GGA-PBEsol predicts that MnFeCo2 in P4mm (+0.5% uniaxial strain along [100]) (remark: doubtful) has a volume of 10.3 Å³/atom.

LDA gives ordered Ge0.75Si0.25 in P-6m2 (+1% uniaxial strain along [0001]) a volume of 21.3 Å³/atom.

GGA-PBE gives ordered Mg0.25Zn0.75O in Pm a volume of 12.3 Å³/atom.

GGA-PBEsol predicts that ordered Al0.5Ga0.5N in P4/mmm (-0.5% uniaxial strain along [110]) has a volume of 8.9 Å³/atom.

PET-OMAD-S (machine-learned potential) predicts that Hf4Ti3N7 in C2/m (+2% uniaxial strain along [010]) has a volume of 10.7 Å³/atom.

PET-OMat-S (machine-learned potential) predicts that mercury(II) sulfide (HgS) in P63mc has a volume of 27.0 Å³/atom. When HgS (F-43m) is measured, the volume is 25.05 Å³/atom (diffraction).

GGA-PBE predicts that In2Ga2PSbAs2 in C2 (at 2 GPa) has a volume of 26.3 Å³/atom.

GGA-PBE predicts that 3C-metallic silver has a volume of 17.8 Å³/atom. When it is measured, the volume is 16.87 Å³/atom (diffraction).

r²SCAN gives cubic Laves phase lanthanum dialuminide a volume of 22.4 Å³/atom.

GGA-PBEsol predicts that BaSr2Ti3O9 in P4/mmm (+1.5% uniaxial strain along [110]) has a volume of 12.2 Å³/atom.

LDA predicts that BiInSb2Te6 in R3m (at 1 GPa) has a volume of 30.6 Å³/atom.

PET-OMat-S (machine-learned potential) predicts that HfTi5C3N3 in Pm has a volume of 10.3 Å³/atom.